1. tetragonal Cd₆Nb₆O₁₉Se₂ in I4̄2d, No. 122: HSE06, on the structure from r2SCAN electronic permittivity in HSE06 5.24
2. monoclinic Hg₂Nb₂O₆Se in C2, No. 5: HSE06, on the structure from r2SCAN electronic permittivity in HSE06 5.82
3. layered perovskite NaLaTiO₄: HSE06, on the structure from r2SCAN electronic permittivity in HSE06 3.93
4. Lu4Nb2O11 in R32: HSE06, on the structure from r2SCAN electronic permittivity in HSE06 3.66
5. trigonal ZnHfF₆ in P312, No. 149: HSE06, on the structure from r2SCAN electronic permittivity in HSE06 2.21
6. monoclinic KPt₃(CN)₇ in C2, No. 5: HSE06, on the structure from r2SCAN electronic permittivity in HSE06 3.03
7. BeSe in P63/mmc: HSE06, on the structure from r2SCAN electronic permittivity in HSE06 10.07; vs measured: BeSe (F-43m): electronic permittivity = 6.1